Computed values

According to DFT (r2SCAN), Ni3Se4S2 [Pnnm] has a cell volume per atom of 18 Å^3/atom.
At the DFT (r2SCAN) level, Pb2TiO4 [P42/mbc] shows a cell volume per atom of 16 Å^3/atom.
At the DFT (r2SCAN) level, KNbS2 [P63/mmc] shows a cell volume per atom of 20 Å^3/atom. In experiments on it, the volume is 19.65 Å³/atom (diffraction).
At the DFT (r2SCAN) level, YBiO4 [I41/amd] shows a cell volume per atom of 16 Å^3/atom.
At the r²SCANh level, Bi3Ge5PoO15(BO3) [P1] shows a cell volume per atom of 15 Å^3/atom.
At the DFT (r2SCAN) level, Y2Mn2B7C [Pmc21] shows a cell volume per atom of 10 Å^3/atom.
According to DFT (r2SCAN), RbY2AsS2 [P-3m1] has a cell volume per atom of 27 Å^3/atom.
According to r²SCAN+rVV10, BaSc4Os2Sn [P4mm] has a cell volume per atom of 26 Å^3/atom.
According to r²SCAN+rVV10, zircon scandium orthovanadate has a cell volume per atom of 12 Å^3/atom. In the lab, it shows a volume of 11.79 Å³/atom (296 K, diffraction).
At the DFT (r2SCAN) level, Zr3Ge2AsSeS2 [P-4m2] shows a cell volume per atom of 19 Å^3/atom.
At the DFT (r2SCAN) level, LuSc2Ge3 [Cmcm] shows a cell volume per atom of 20 Å^3/atom.
According to DFT (r2SCAN), Zr5Pt2In4 [Pnma] has a cell volume per atom of 21 Å^3/atom.
According to DFT (r2SCAN), TaO(AsO4) [Pnma] has a cell volume per atom of 16 Å^3/atom.
According to r²SCAN+U, PbCuV2O8 [C2/m] has a cell volume per atom of 13 Å^3/atom.
At the r²SCAN+U level, wilhelmkleinite (ZnFe2(AsO4)2(OH)2) shows a cell volume per atom of 11 Å^3/atom. When ZnFe2(AsO4)2(OH)2 (P21/c) is measured, the volume is 10.94 Å³/atom (diffraction).
According to DFT (r2SCAN), Na6LiAl3Ge2O12 [P1] has a cell volume per atom of 12 Å^3/atom.
At the rev-vdW-DF2 level, HfNBr (hafnium nitride bromide) [Pmmn] shows a cell volume per atom of 21 Å^3/atom. Experiment gives it a volume of 21.12 Å³/atom (diffraction).
At the DFT (PBEsol) level, Zr2Nb2C3As [P63/mmc] shows a cell volume per atom of 13 Å^3/atom.
At the DFT (r2SCAN) level, BeO (beryllium monoxide) [R3m] shows a cell volume per atom of 7 Å^3/atom. In experiments on BeO (P63mc), the volume is 6.90 Å³/atom (diffraction).
According to DFT (r2SCAN), YCoC [P42/mmc] has a cell volume per atom of 15 Å^3/atom.
According to DFT (r2SCAN), M-type LuTaO4 [C2/c] has a cell volume per atom of 12 Å^3/atom. Experiment gives LuTaO4 (P2/c) a volume of 11.92 Å³/atom (diffraction).
According to DFT (r2SCAN), Ga4Al12GeAs15 [R3m] has a cell volume per atom of 23 Å^3/atom.
At the r²SCAN+rVV10 level, CsHfTe2 [R-3m] shows a cell volume per atom of 34 Å^3/atom.
At the DFT (r2SCAN) level, CsZr8Se9 [P-6m2] shows a cell volume per atom of 22 Å^3/atom.
According to DFT (r2SCAN), KBiNiO3 [P21/m] has a cell volume per atom of 16 Å^3/atom.
According to r²SCAN+rVV10, CdBeTe2 [P41212] has a cell volume per atom of 29 Å^3/atom.
According to r²SCANh, Cu23ZnAs7PoS32 [P1] has a cell volume per atom of 18 Å^3/atom.
At the DFT (r2SCAN) level, Ba2SnSiAs4 [C2/c] shows a cell volume per atom of 30 Å^3/atom.
According to r²SCAN+U+rVV10, RbMoReO7 [Cmc21] has a cell volume per atom of 15 Å^3/atom.
According to DFT (r2SCAN), CuAu8In7Se16 [P2] has a cell volume per atom of 28 Å^3/atom.
According to r²SCAN+U+rVV10, CoCl2 [P42/nmc] has a cell volume per atom of 24 Å^3/atom. As measured, CoCl2 (R-3m) has a volume of 21.09 Å³/atom (diffraction).
According to DFT (r2SCAN), NiPd3Cu2In2 [Fmmm] has a cell volume per atom of 15 Å^3/atom.